DFT results

r2SCAN meta-GGA run on anatase-type SnO2 in I41/amd finished: shear modulus = 55.2 GPa, Young's modulus = 149 GPa, Poisson ratio = 0.35, density = 6.13 g/cm³, hydrostatic bulk modulus = 164 GPa, universal anisotropy index = 1.0; vs expt.: SnO2 (P42/mnm): shear modulus 98 GPa (polycrystal, 293 K), Young's modulus 230 GPa (typical, dense ceramic), Poisson's ratio 0.29 (single crystal, Voigt-Reuss-Hill average of ultrasonic elastic constants); SnO2 (phase not stated): density 6950 kg/m³, or 6.95 g/cm³ (tetragonal); SnO2 (rutile, P42/mnm): bulk modulus 212.3 GPa